First-principles data

ordered Ba0.5Sr0.5CoO2 (I-4, tetragonal)
functional: r2SCAN+U
largest site-resolved magnetic moment: 2.47 Bohr magnetons
saturation magnetization: 0.00 T
E(lowest non-FM order) − E(FM): -17.5 meV per magnetic atom

NiRuCl6 (R-3, rhombohedral)
functional: r2SCAN+U
largest site-resolved magnetic moment: 1.65 Bohr magnetons
saturation magnetization: 0.00 T

CoAlCrS4 (Imma, orthorhombic)
functional: DFT (r2SCAN)
largest site-resolved magnetic moment: 2.68 Bohr magnetons
saturation magnetization: 0.00 T
E(lowest non-FM order) − E(FM): -53 meV per magnetic atom

Sr2CuRuO6 (R-3, rhombohedral)
functional: DFT (r2SCAN)
largest site-resolved magnetic moment: 1.41 Bohr magnetons
saturation magnetization: 0.00 T
E(lowest non-FM order) − E(FM): -21 meV per magnetic atom

CuCo3O6 (R32, rhombohedral)
functional: r2SCAN+U
largest site-resolved magnetic moment: 0.95 Bohr magnetons
saturation magnetization: 0.00 T
E(lowest non-FM order) − E(FM): -8 meV per magnetic atom

Mg2VH6 (P42/mnm)
functional: DFT (r2SCAN)
largest site-resolved magnetic moment: 1.79 Bohr magnetons
saturation magnetization: 0.00 T
E(lowest non-FM order) − E(FM): -12 meV per magnetic atom

MnSn2 (I4/mcm, tetragonal)
functional: DFT-PBE
largest site-resolved magnetic moment: 2.69 Bohr magnetons
saturation magnetization: 0.00 T
Fermi-level spin polarization magnitude: 0.0 %
E(lowest non-FM order) − E(FM): -11 meV per magnetic atom
experimental value: ordered moment = 2.33 μB (for Mn)

Eu2GeSe4 (P21, monoclinic)
functional: r2SCAN+rVV10
largest site-resolved magnetic moment: 6.86 Bohr magnetons
saturation magnetization: 0.86 T
E(lowest non-FM order) − E(FM): 1 meV per magnetic atom
experimental value: ordered moment = 6.92 μB (for Eu, 2.2 K, saturation magnetisation at 5.5 T)

Na2HgPdF6 (P21/c, monoclinic)
functional: DFT (r2SCAN)
largest site-resolved magnetic moment: 1.39 Bohr magnetons
saturation magnetization: 0.00 T
E(lowest non-FM order) − E(FM): -5 meV per magnetic atom

elpasolite Cs2NaNpCl6
functional: r2SCAN+rVV10
remark: the magnetic order is undecided
largest site-resolved magnetic moment: 3.65 Bohr magnetons
saturation magnetization: 0.15 T
E(lowest non-FM order) − E(FM): 0.0 meV per magnetic atom

Na2RuSbO6 (C2/m)
functional: DFT (r2SCAN)
largest site-resolved magnetic moment: 1.57 Bohr magnetons
saturation magnetization: 0.00 T
E(lowest non-FM order) − E(FM): -3 meV per magnetic atom

La2FeAs4 (Fmm2)
functional: DFT (r2SCAN)
largest site-resolved magnetic moment: 2.86 Bohr magnetons
saturation magnetization: 0.00 T
Fermi-level spin polarization magnitude: 0.0 %
E(lowest non-FM order) − E(FM): -314 meV per magnetic atom